Calculated properties

beta-tin Ge in I41/amd by GFN1-xTB (tight binding) (remark: without LO-TO splitting) → highest-frequency Γ mode without LO–TO splitting 75 cm⁻¹; vs experiment: Ge (Fd-3m): highest zone-centre phonon 301 cm⁻¹ (Raman spectroscopy)
SiO2 in P6422 by DFT (PBEsol) → volume per atom 14 Å3/atom; vs experiment: volume 13.23 Å³/atom (diffraction)
GaAl$_{3}$As$_{3}$Bi in R3m, #160 by PET-MAD-S 1.6+D3(BJ) (machine-learned potential) → enthalpy of formation -0.4 eV per atom
La$_{2}$Si$_{2}$O$_{7}$ (lanthanum disilicate) in P2$_{1}$/m, #11 by DFT (r2SCAN) → unit cell dimension a 5.125 Å, b lattice parameter 8.667 Å, cell parameter along the c axis 7.613 Å, ρ 4.545 g/cm³, average distance from each atom to its closest neighbor 1.758 Å, angle between the a and c axes of the conventional cell 105.5 deg; vs experiment: La2Si2O7 (monoclinic, P21/c): density 4.85 g/cm³